formula  space group  system  theory  bulk modulus B [GPa]  experimental value
rock-salt LaP  -  -  PBEsol  78  bulk modulus 67 GPa
zinc-blende GaSb  -  [111] axis strained uniaxially by +1.5%  PBEsol  49  unstrained GaSb (zincblende, F-43m): bulk modulus 56.3 GPa
TaHf2C3  P-3m1  -  r2SCAN  277  -
hexagonal diamond Si  P6<sub>3</sub>/mmc, hexagonal  -  PBEsol  94  Si (diamond cubic, Fd-3m): bulk modulus 97.6 GPa (single crystal, 300 K, picosecond acoustics phonon imaging in DAC)
WVTa<sub>2</sub>C<sub>2</sub>  P3m1, trigonal  -  PBEsol  273  -
HfSiC<sub>2</sub>  P-4m2, tetragonal  -  LAK  172  -
wurtzite SiC  -  (11-20) in-plane biaxial strain of +1.6%  PBEsol  200  SiC (phase not stated): bulk modulus 230.2 GPa (Birch-Murnaghan fit to 68.4 GPa with K0' = 4, diamond anvil cell compression)
AlCaSiH  P3m1, trigonal  -  PBEsol  57  -
Al<sub>2</sub>GaP<sub>2</sub>As  I-4m2, tetragonal  -  LDA  85  -
hydrophilite (CaCl<sub>2</sub>)  -  -  PBEsol  22  -
ordered Zr<sub>0.25</sub>Ti<sub>0.75</sub>C  Pm-3m, cubic  -  PBEsol  252  -
C15 CaAl2  Fd-3m  -  PBEsol  59  bulk modulus 47 GPa
ZnKAs  P6<sub>3</sub>/mmc, hexagonal  -  PET-OMAD-S (machine-learned potential)  36  -
MoH<sub>2</sub>  Fm-3m, cubic  -  PET-MAD-S 1.6 (machine-learned potential)  200  -
rock-salt AgCl  Fm-3m  -  GFN1-xTB (tight binding)  63  bulk modulus 44 GPa (adiabatic)
cubic InAgCs<sub>2</sub>Cl<sub>6</sub>  -  -  PBEsol  32  -
NiIr<sub>3</sub>  P-6m2, hexagonal  -  PBEsol  343  -
cubic ScN  -  pressurized to 3 GPa  PBEsol  226  ScN (Fm-3m): bulk modulus 221 GPa (powder, synchrotron XRD in a diamond anvil cell to 53.9 GPa)
wurtzite CdSe  P6<sub>3</sub>mc, hexagonal  -  PBE  45  bulk modulus 53.4 GPa
Al<sub>4</sub>Rh<sub>3</sub>Ir  Im-3m, cubic  -  PET-OMAD-S (machine-learned potential)  200  -
Sn3PbTe4  Pm-3m  -  PBE  41  -
cubic GaP  -  pressurized to 1 GPa  PBEsol  89  GaP (F-43m) at ambient pressure: bulk modulus 88.7 GPa
NiSbS  P213  -  PET-OMAD-S (machine-learned potential)  108  -
GeC  R-3m, rhombohedral  [0001] axis strained uniaxially by +2.4%  PBEsol  146  -